We ran DFT-r2SCAN on a neutral vacancy on the oxygen sublattice in Co2AlO4 (Imma) (O-rich conditions) and found that its E_f is 4.8 eV.
In experiments on S (monoclinic, P21/c), the formation enthalpy is 0.3 kJ/mol (298 K). When sulfur (P3_221) is calculated with r2SCAN+rVV10, the E_form is 0.0 eV atom⁻¹.
When Ne63F (Fm-3m) is calculated with rev-vdW-DF2 (remark: the magnetic order is undecided), the maximum magnetic moment on an individual atom is 0.98 μ_B, the saturation magnetization is 0.01 T and the magnitude of the spin polarization at the Fermi level is 100 %.
We ran DFT-r2SCAN on Ti6ON2 (Pnnm) and found that its average volume per atom is 12 Å^3/atom.
When Y5AsTe4 (R-3m) is calculated with r2SCAN+rVV10, the incompressibility is 70 GPa.
We ran RPBE on BaPtAuSn2 (P4/nmm) (remark: −1.38 eV on another face) and found that its sulfur adsorption energy calculated with the RPBE functional is -1.11 eV.
When the (111) FeCo3 surface (Pm-3m) is calculated with DFT-r2SCAN, the r²SCAN adsorption energy of H2O is -0.65 eV, the r²SCAN adsorption energy of NH3 is -1.09 eV and the adsorption energy of H2O relative to that of NH3 at the r²SCAN level is 0.442 eV.
We ran DFT-r2SCAN on ThHfN2 (R-3m) and found that its E_form is -1.8 eV atom⁻¹.
We ran DFT-r2SCAN on BaCuScTe3 (Cmcm) (anion: Te) and found that its ΔE_rxn for hydrolytic decomposition yielding H2Te is -0.69 eV per H₂O.
We ran DFT-r2SCAN on iron at an interstitial site in Zr2TaC3 (I4/mmm) and found that its binding energy Eb of one inserted Fe atom is -4.46 eV, its volume occupied by a single inserted Fe atom is 18.0 Å^3 and its M_tot(host cell + one Fe atom) − M_tot(host cell) is 1.83 μ_B.
When ordered Mg0.125Zn0.875O (P3m1) is calculated with DFT-r2SCAN, the crystallographic density Dx is 5.36 g cm⁻³, the energy relative to competing phases is 12 meV/atom and the E_coh is 3.96 eV atom⁻¹.
We ran DFT-HSE06 on Li6HfZr2N6 (P-31m) and found that its calculated Eg^dir is 3.44 eV and its calculated Eg (with SOC) is 2.78 eV.
We ran DFT-HSE06 on La8V7SbO32 (P1) (nonmagnetic calculation) and found that its crystallographic density Dx is 5.17 g cm⁻³.
When Cd3Zn2TeSe4 (Imm2) is calculated with an optimally tuned hybrid with spin-orbit coupling, the calculated band gap is 1.7 eV.
We ran r2SCAN+rVV10 on Li2TcI6 (R-3) and found that its energy separation to the next conduction band at the CBM is 0.06 eV, its smallest separation ΔE_min to the next band for near-edge hole states is 0.03 eV, its minimum eigenvalue of the hole effective-mass tensor is 0.65 m_0, its hole effective mass in the heaviest direction is 2.89 m_0, its splitting between the spin-up and spin-down valence band maxima is 0.00 eV and its separation ΔE between the top valence band and the next lower band at the hole band edge is 0.11 eV.
When the (-122) Mo2AlGe3 surface (P1) is calculated with DFT-r2SCAN, the surface energy γ is 1.7 J m-2.
When Sr2Sc2O5 (C2/m) is calculated with DFT-r2SCAN, the shear modulus μ is 46 GPa and the elastic modulus (E) is 117 GPa.
When the (10-1) Lu16Bi15NbO48 surface (P1) is calculated with DFT-r2SCAN (remark: may be polar), the surface energy γ is 0.7 J m-2.
When Ca2BiScO6 (P2_1/c) is calculated with DFT-HSE06, the calculated Eg^dir is 3.88 eV.
When SrLaO2(O2) (Cm) is calculated with r2SCAN+rVV10, the crystallographic density Dx is 4.94 g cm⁻³, the energy relative to competing phases is 103 meV/atom and the E_coh is 5.51 eV atom⁻¹.
We ran DFT-r2SCAN on ErV2Al20 (Fd-3m) and found that its crystallographic density Dx is 3.62 g cm⁻³, its energy relative to competing phases is -10 meV/atom and its DOS at the Fermi level is 0.34 per eV per atom.
When CaMg7Zn24O32 (P1) is calculated with r2SCANh, the crystallographic density Dx is 5.01 g cm⁻³ and the energy relative to competing phases is 34 meV/atom.
When BaAg2GeS4 (I-42m) is calculated with DFT-HSE06, the E_form is -0.9 eV atom⁻¹.
When La24ScGa7O48 (Cm) is calculated with r2SCANh, the E_form is -3.4 eV atom⁻¹.
In the lab, YB2 (P6/mmm) shows a volume of 11.98 Å³/atom (diffraction). When AlB2-type yttrium diboride is calculated with r2SCAN+rVV10, the average volume per atom is 12 Å^3/atom.
When cobalt incorporated on the gallium sublattice in zinc-blende gallium arsenide is calculated with r2SCAN, against HSE06's band edges, the acceptor level above the VBM is 0.19 eV and the deepest defect level measured from the nearest band edge is 0.19 eV.
When Ni4B3 (Pnma) is calculated with DFT-r2SCAN, the incompressibility is 277 GPa.
When Ac4Ir2I (R-3m) is calculated with r2SCAN+D4, the E_form is -0.9 eV atom⁻¹.
When InSb3Se6 (R3m) is calculated with HSE06+D3, the calculated band gap is 0.4 eV.
We ran the tool for HSE06 with many-body dispersion on zirconium tungstate (P-3m1) (scheme: MBD-FI, parts: layers) and found that its HSE06 exfoliation energy without dispersion correction is 7.8 meV/Å^2.
We ran DFT-r2SCAN on sodium at an interstitial site in ScIrO4 (P2_1/c) (remark: may include the filling of a band) and found that its binding energy Eb of one inserted Na atom is 0.64 eV and its intercalation voltage for one added Na atom is 0.64 V.
We ran r2SCAN+rVV10 on zinc-blende GeSi (F-43m) and found that its energy separation to the next conduction band at the CBM is 0.73 eV, its smallest separation ΔE_min to the next band for near-edge hole states is 0.00 eV, its minimum eigenvalue of the hole effective-mass tensor is 0.25 m_0, its hole effective mass in the heaviest direction is 0.25 m_0, its splitting between the spin-up and spin-down valence band maxima is 0.00 eV and its separation ΔE between the top valence band and the next lower band at the hole band edge is 0.00 eV.